Computed values

Compound	Space group	Case	Theory	Volume [Å³ per atom]	measured
intermetallic CsNaMgPb	Ama2	[001] axis strained uniaxially by +0.75%	DFT (PBEsol)	39.9	-
intermetallic RhNi7	Fm-3m	under biaxial strain of -2.4% in the (001) plane	PET-OMat-S (machine-learned potential)	11.0	-
MgCd2HgS4 (magnesium cadmium mercury sulfide)	I-42m	[100] axis strained uniaxially by +0.8%	r2SCAN meta-GGA	24.9	-
Mn3Se4	Fd-3m	-	BEEF-vdW	22.3	-
Pt5Cd	Cmmm	-	WC	15.7	-
CuAl2-type FeSn2	-	-	DFT (PBEsol)	18.1	volume = 18.92 Å³/atom (295 K, diffraction)
Cd3STe2	P1	-	PET-OMat-S (machine-learned potential)	29.1	-
RbLiGeF6	P312	+1% biaxial strain in the (11-20) plane	HSE06 hybrid DFT	16.0	-
NbW3S7Te	P3m1	-	r2SCAN+D3(BJ)	19.1	-
intermetallic TiCo4Cu	F-43m	-	EAM (force field)	12.6	-
La4SnTe4 (lanthanum tin telluride)	C2/m	-	r2SCAN meta-GGA	39.3	-
LaF3 (lanthanum fluoride)	P63/mmc	[0001] axis strained uniaxially by -1%	MACE-MPA-0 (machine-learned potential)	13.9	unstrained LaF3 (P63/mmc): volume = 13.70 Å³/atom (diffraction)
YbI2 (ytterbium iodide)	Pnnm	-	DFT (PBEsol)	38.7	-
intermetallic Ti5Ir	Cmmm	-	r2SCAN meta-GGA	16.0	-
Ta2MoO8	Cmm2	+2.4% biaxial strain in the (100) plane	DFT (PBEsol)	14.3	-
SnReSe4	C2/m	-	rVV10	24.5	-
Lu3NbO7 (lutetium niobium oxide)	Pnma	-	r2SCAN meta-GGA	12.7	-
intermetallic Zr2NbMn2	Immm	-	BEEF-vdW	17.4	-
BC3V6	R3	-	DFT (PBEsol)	10.2	-
CuHg2GaTe4 (copper mercury gallium telluride)	I-4	-	DFT (PBEsol)	30.4	-
LaRu2FeO6 (lanthanum ruthenium iron oxide)	R3	under biaxial strain of +2.4% in the (0001) plane	r2SCAN meta-GGA	11.8	-
C4MgN8Zn3	R-3m	-	r2SCAN meta-GGA	10.7	-
Ca3OSi	Pnma	-	HSE06 hybrid DFT	20.9	volume = 20.98 Å³/atom (diffraction)
zincblende CdS	-	-	HSE06 hybrid DFT	25.5	volume = 24.81 Å³/atom (diffraction)